* ordered Ga₀.₅In₀.₅N (space group #156): DFT-PBE calculated smallest direct gap 0.353 eV; vs lab value: Ga0.5In0.5N (alloy, wurtzite, P63mc): band gap = 1.75 eV (film, 295 K, optical absorption)
* TiVO4 (space group Pc), +1.5% uniaxial strain along [001]: LDA+U largest spin moment on one atom 1.011 μB
* ordered Si₀.₅Ge₀.₂₅Sn₀.₂₅ (space group #156), (0001) biaxial strain, ε = -1%: GFN1-xTB (tight binding) lowest optical phonon at the zone centre (negative if imaginary) 36.57 cm⁻¹
* Pb₂Sb₂Te₅ (space group #8): DFT-PBEsol volume 34 Å³/atom